Calculated properties

When Ta2O5 (Amm2) is measured, the band gap is 4.0 eV (powder, diffuse reflectance). When Ta2O5 in Pmm2 is calculated with optB88-vdW, the calculated lowest direct band-gap energy E_dir is 2.597 eV. When SeSiSr3 in P3m1, no. 156 (at 1 GPa) is calculated with PET-OMat-S (machine-learned potential), the min. optical phonon freq. at Γ (imag. as negative) is 48.71 cm-1. When a sheet of BiSbTe3 is calculated with PBEsol+D3(BJ), the E_vac − E_CBM is 4.16 eV. When Hg3SSeTe in Imm2, no. 44 is calculated with Stillinger-Weber (force field), the cell volume per atom is 28.8 Å³/atom. When cubic Rb2S (-2% equibiaxial strain in (001)) is calculated with r²SCAN, the min. optical phonon freq. at Γ (imag. as negative) is 81.14 cm-1. We ran PBEsol on KMgSb in P4/nmm, no. 129 (-1.5% equibiaxial strain in (110)) (remark: doubtful) and found that its hole conductivity effective mass (directional harmonic mean) is 0.516 mₑ. We ran PBE on Cd2ZnS2Se in P3m1 and found that its lattice parameter a is 4.133 Å, its c-axis length is 10.26 Å, its ρ_calc is 4.740 g/cc and its mean nearest-neighbour (NN) spacing is 2.513 Å. When AlCo2Ta in P4/mmm, no. 123 is calculated with r²SCAN, the density of states within about 0.2 eV of the Fermi energy is 0.698 states/eV per atom and the Fermi velocity averaged over the Fermi surface is 3.861 10⁵ m/s. Experimentally, GaN (P63mc) has a band gap of 3.4 eV (bulk). We ran RPBE on GaN and found that its calculated lowest direct band-gap energy E_dir is 2.000 eV. Experiment gives unstrained CTa2 (P-3m1) a volume of 13.77 Å³/atom (293 K, diffraction). We ran PET-MAD-S 1.6 (machine-learned potential) on α-CTa2 (+2.4% equibiaxial strain in (0001)) and found that its cell volume per atom is 14.3 Å³/atom. When Ag2GeO4Pb in Ama2, no. 40 is calculated with r²SCAN, the hole conductivity effective mass (directional harmonic mean) is 2.496 mₑ. When Ga4STe3 in P3m1, no. 156 (biaxially strained by -3% in the (0001) plane, cell otherwise fixed) is calculated with PBE+D3, the energy difference ΔE with respect to the unstrained lattice is 16.27 meV/atom and the average in-plane normal stress (+ tensile, − compressive) is -3.140 GPa. We ran Tersoff (force field) on 4H-CSi (-3.6% equibiaxial strain in (0001)) and found that its energy difference ΔE with respect to the unstrained lattice is 53.46 meV/atom and its average in-plane normal stress (+ tensile, − compressive) is -24.39 GPa. When C4GeSi4Sn in P3m1, no. 156 (-0.8% equibiaxial strain in (11-20)) is calculated with SevenNet-0 (machine-learned potential), the energy difference ΔE with respect to the unstrained lattice is 1.453 meV/atom and the average in-plane normal stress (+ tensile, − compressive) is -2.176 GPa. When alpha-O8V2Zn3 is calculated with PBE, the hole conductivity effective mass (directional harmonic mean) is 1.550 mₑ. When TaVTe2 in R-3m is calculated with PBE, the calculated energy gap is 0.00 eV.